Computed values

At the PET-MAD-S 1.6 (machine-learned potential) level, a neutral calcium monovacancy in Ca2 In8 Rh1 [P4/mmm, No. 123] (33-atom supercell, referenced to the pure elements) shows an E_form of 2.0 eV.
At the SevenNet-l3i5 (machine-learned potential) level, As2 Mg1 O6 [P-31m, No. 162] (remark: without LO-TO splitting) shows a maximum zone-center phonon frequency (no LO-TO splitting) of 692 cm^-1.
At the LDA level, the (0 0 1) surface plane of Pd2 Sb1 Sr1 [Pnma, No. 62] (film thickness 9.5 Å) shows a WF of 3.5 eV.
According to HISS, a substitutional thallium impurity at the aluminum site in Al1 Ge2 In1 Sr1 [P3m1, No. 156] (1 of 9 replaced) has a density of states N(E) averaged over approximately EF ± 0.4 eV of 0.072 states/eV per atom.
According to r2SCAN, a substitutional ruthenium impurity at the iridium site (4-fold site) in Ir3 Mg1 Sb4 Sr2 [C222, No. 21] (1 of 9 replaced) has a cell length a of 6.513 Å, a b of 6.519 Å, a c-axis length of 10.91 Å, a ⟨d⟩ from the doped site to its 4 NNs of 2.745 Å and a relative change in volume per atom of 0.143 %.
At the PBEsol level, Au1 Bi1 Cu1 Sn1 [P3m1, No. 156] shows a mean atomic volume of 22 Å^3/atom.
According to PBEsol, a neutral aluminum monovacancy in Al1 O6 Sc1 V2 [R3, No. 146] (40-atom supercell, referenced to the pure elements) has an E_form of 3.0 eV.
According to r2SCAN, the (11-20) surface plane of C2 Ta3 [R-3m, No. 166] (film thickness 9.4 Å) has a WF of 3.6 eV.
At the HSE12s level, perovskite YVO3 [Pnma, No. 62] shows a calculated band gap of 3.3 eV. When it is measured, the band gap is 1.6 eV (orthorhombic distorted perovskite, single crystal, spectroscopic ellipsometry).
At the r2SCAN+rVV10 level, a substitutional bismuth impurity at the tellurium site (site 2 of 7) in Mo2 Se1 Te7 Ti2 [P3m1, No. 156] (1 of 21 replaced) shows a density of states N(E) averaged over approximately EF ± 0.4 eV of 0.374 states/eV per atom.
At the PBEsol level, Co5 P2 Sr1 [Immm, No. 71] shows a K0 of 162 GPa.
According to optPBE-vdW, Bi3 Se4 [R-3m, No. 166] has a density of states N(E) averaged over approximately EF ± 0.4 eV of 0.386 states/eV per atom.
At the PET-MAD-S 1.6 (machine-learned potential) level, HgZn2S2Te [Imm2] shows a min. optical phonon freq. at Γ (imag. as negative) of 37.12 cm^-1.
According to r2SCAN+D4, a substitutional selenium impurity at the bismuth site (3-fold site) in At1 Bi1 [C2/m, No. 12] (1 of 12 replaced) (remark: doubtful) has a substitution energy of 0.1 eV.
According to HSEsol, hafnium trialuminide [Fmmm, No. 69] has a density of states N(E) averaged over approximately EF ± 0.4 eV of 0.262 states/eV per atom.
According to MACE-MPA-0 (machine-learned potential), Cs2AgCuBr6 [I4/mmm] has a mean atomic volume of 34 Å^3/atom.
At the HISS level, a substitutional tantalum impurity at the zirconium site in Cu2 Nb1 Si4 Zr1 [P4mm, No. 99] (1 of 4 replaced) shows a density of states N(E) averaged over approximately EF ± 0.4 eV of 0.152 states/eV per atom.
At the PBEsol level, the (10-10) surface plane of Sc2 Ti1 Zn6 [P6/mmm, No. 191] (film thickness 12.8 Å) shows a WF of 4.3 eV.
According to rMS-RPBEl, the (1 1 0) surface plane of In1 Nb8 [I4/mmm, No. 139] (film thickness 20.8 Å) has a WF of 4.4 eV.
At the PET-OMAD-S (machine-learned potential) level, the (1 1 0) surface plane of Al3 Ga7 [C2/m, No. 12] (film thickness 3.8 Å) shows a surface formation energy of 0.7 J m⁻².
At the PET-MAD-S 1.6 (machine-learned potential) level, TiRhPtAu [I-4m2] (remark: without LO-TO splitting) shows a maximum zone-center phonon frequency (no LO-TO splitting) of 207 cm^-1.
At the PBEsol level, a neutral Cu vacancy (site 1 of 2) in Ti2RhPtCu2Al2 [P-4m2] (32-atom cell) shows a density of states N(E) averaged over approximately EF ± 0.4 eV of 0.599 states/eV per atom.
According to r2SCAN+D3(BJ), Pt2S3 [C2/m] has a cell length a of 6.183 Å, a b of 3.570 Å and a c-axis length of 16.31 Å.
At the HISS level, the (0 1 0) surface plane of As1 Co1 Mg1 [Pnma, No. 62] (film thickness 7.9 Å) (remark: doubtful) shows a calculated min. direct gap of 0.403 eV.